Simulation summary

| Crystal | Symmetry | Case | experiment | Functional | Remark | Result |
|---|---|---|---|---|---|---|
| YNi2In intermetallic | P63/mmc, #194 | (10-10) surface plane, t_film = 3.8 Å | - | LDA | - | density of states within about 0.2 eV of the Fermi energy 0.724 states/eV per atom |
| tantalum cobalt phosphide (Ta4CoP) | I422, #97 | Co_P[0], 24-atom cell, μ_i = μ_i(pure element) | - | MACE-MPA-0 (machine-learned potential) | - | formation enthalpy 1.88 eV |
| yttrium ruthenium arsenide (YRu6As4) | P-6m2, #187 | Y_i[0], 33-atom cell, μ_i = μ_i(pure element) | - | HSE06 | doubtful: it includes the strain energy of another functional's geometry | formation enthalpy 4.94 eV |
| m-ZrO2(001) surface | - | t_film = 5.2 Å | bulk ZrO2 (P21/c): band gap = 5.5 eV | HSE06@PBE | - | theoretical band-gap energy 5.86 eV |
| FeAsSe(010) surface | P21/c, #14 | t_film = 8.7 Å | - | HISS | doubtful: it includes the strain energy of another functional's geometry | specific surface energy 1.11 J/m² |
| ordered In0.25Ga0.5Al0.25Sb | I-4, #82 | V_In[0], 32-atom cell, μ_i = μ_i(pure element) | - | optPBE-vdW | doubtful: it includes the strain energy of another functional's geometry | formation enthalpy 1.74 eV |
| TaMo3Se7Te | P3m1, #156 | Br_Te, substitution level 1/4 | - | HSE06+D3(BJ) | doubtful: the cells may differ in a second way, such as a distortion that only some of them made, so their differences needn't come from the stated change | substitution energy E_sub -0.09 eV |
| Mg11ScB4N12 | Cm | far pair | - | r2SCAN | - | minimum Sc–Sc separation 5.389 angstrom |
| platinum nickel antimonide (PtNiSb4) | P2/m, #10 | - | - | PBEsol | - | density of states within about 0.4 eV of the Fermi energy 0.363 states/eV per atom |
| cadmium mercury sulfide (Cd2HgS3) | Imm2, #44 | - | - | HSE06 | - | threshold energy for strong absorption (10 per micrometer) 2.771 eV; absorption index k at 589 nm 0.294; real refractive index (193 nm) 2.655; absorption index k at 193 nm 1.421 |
| CaAl2Si2-type BaMg2As2(11-20) surface | - | t_film = 11.2 Å | - | r2SCAN | - | valence band maximum below the vacuum level 4.08 eV |
| calcium yttrium zirconium phosphide (CaY2ZrP4) | P2/m, #10 | - | - | LDA | - | density of states within about 0.4 eV of the Fermi energy 0.178 states/eV per atom |
| HfTa3Mn8 intermetallic | P3m1, #156 | Co_Mn (site 4 of 4), 12.5% Co substitution | - | HSE06 | - | max. atomic spin moment m_s 3.769 Bohr magnetons |
| Ba8Rh3Ag intermetallic | R-3m, #166 | Ba_i[0], 24-atom cell, μ_i = μ_i(pure element) | - | PBEsol | - | formation enthalpy 0.90 eV |
| calcium platinum germanide (CaPtGe) | P213, #198 | - | - | SevenNet-l3i5 (machine-learned potential) | - | E_f -0.87 eV/atom |
| K2SCl6 | Fm-3m, #225 | - | - | TPSS | - | effective mass of electrons 0.59 m₀ |